Calculated properties

* CaCu5-type LaCo5 (P6/mmm, no. 191), +1.5% biaxial strain in the (0001) plane, other dimensions held: DFT (PBE) electronic DOS in a window of about ±0.2 eV centered on the Fermi energy 1.734 states/eV per atom, spin polarization near EF -81.36 %, largest atomic spin magnetic moment 1.534 μB, elastic strain energy 5.144 meV per atom, ⟨σ∥⟩ (tension positive) 3.681 GPa [measured: unstrained LaCo5 (P6/mmm): ordered moment 1.76 μB (for Co, 293 K, time-of-flight neutron powder diffraction)]
* HgCuAs (P4/nmm), at 3 GPa: DFT (PBE) electronic DOS in a window of about ±0.2 eV centered on the Fermi energy 0.333 states/eV per atom
* cubic FeMn2Sn (Fm-3m, no. 225): DFT (PBE) electronic DOS in a window of about ±0.2 eV centered on the Fermi energy 0.539 states/eV per atom, Fermi velocity averaged over the Fermi surface 3.882 10⁵ m/s, spin polarization near EF 17.72 %, largest atomic spin magnetic moment 2.935 μB
* orthorhombic FeSb2 (Pnnm, no. 58), started as Pnn2: DFT-LDA (remark: doubtful) electronic DOS in a window of about ±0.2 eV centered on the Fermi energy 0.596 states/eV per atom